DFT results

[r2SCAN] BaGaBO4 [Pnma], on the lattice of PbGaBO4: electron effective mass = 0.57 m_0
[r2SCAN] fluorite-type In₂Au, -0.75% uniaxial strain along [111]: density of states within about 0.2 eV of the Fermi energy = 0.331 states/eV per atom, average Fermi velocity = 12.07 10⁵ m/s, E_strain = 0.064 meV/atom, uniaxial stress σ (positive in tension) = -0.285 GPa
[HSE06+D3(BJ)] C₁₄H₉I [No. 62]: softest optical mode frequency at q = 0 (negative if unstable) = 19.03 cm⁻¹
[rev-vdW-DF2] TiSn₂S₃Te₃ [No. 156], on the lattice of Sn2ZrS3Te3 (remark: doubtful): density of states within about 0.2 eV of the Fermi energy = 0.413 states/eV per atom
[RPA@r2SCAN] CaSiH₆ [No. 148]: ΔEf = -0.15 eV atom⁻¹
[r2SCAN-L] TaV2C2 [Immm]: calculated energy gap = 0.00 eV
[r2SCAN] CuRuTi [No. 63]: average volume per atom = 13.6 A^3/atom
[PBEsol] In₅Ni₄Fe [No. 123]: average volume per atom = 15.0 A^3/atom
[HSE06] Al₂Y₂Sc₃N₇ [No. 160]: average volume per atom = 11.3 A^3/atom
[MACE-MPA-0 (machine-learned potential)] ordered Zr₂AgZn₀.₇₅Hg₀.₂₅ [No. 71]: incompressibility = 98 GPa
[r2SCAN] Nb [Pm-3n]: average volume per atom = 18.5 A^3/atom; vs measured: Nb (Im-3m): volume 17.98 Å³/atom (diffraction)
[PBEsol+D3(BJ)] SnCdS [No. 156], +2.4% biaxial strain in the (0001) plane: density of states within about 0.2 eV of the Fermi energy = 0.319 states/eV per atom, average Fermi velocity = 6.587 10⁵ m/s
[LDA] ReW3S7Te [P3m1] (remark: doubtful: it includes the strain energy of another functional's geometry): ΔEf = -0.72 eV atom⁻¹
[PET-OMAD-S (machine-learned potential)] Bi₂In [No. 191], +1.6% uniaxial strain along [1-100]: average volume per atom = 29.9 A^3/atom
[LDA] CrC2 [P6/mmm] (remark: not the ground state): spin polarization near EF = 27.53 %
[SevenNet-l3i5 (machine-learned potential)] Ga₂Zn₂YCa [No. 164]: ΔEf = -0.52 eV atom⁻¹
[HSE06] NbBi₂SrO₆ [No. 146]: density of states within about 0.2 eV of the Fermi energy = 0.178 states/eV per atom
[PET-OMat-S (machine-learned potential)] Pt₂Co₅Mn₃ [No. 156]: incompressibility = 193 GPa
[PBEsol] Sn₂CdNa₆ [No. 12], at 6 GPa: average volume per atom = 22.8 A^3/atom
[PBEsol] Ti₄N₅ [No. 87]: ΔEf = -1.69 eV atom⁻¹
[r2SCAN] BaGe₃Te₄ [No. 6]: average volume per atom = 32.6 A^3/atom
[r2SCAN] Ti₂CrSiC₄ [No. 156]: magnetization M = 0.25 μB/atom
[r2SCAN] ordered In₀.₂₅Ga₀.₅Al₀.₂₅Sb [No. 111]: electron effective mass = 0.04 m_0
[r2SCAN+D3(BJ)] Hf2PtS2Se4 [Cm], -1% uniaxial strain along [001] (remark: doubtful): mh* (harmonic average over directions) = 0.422 m_0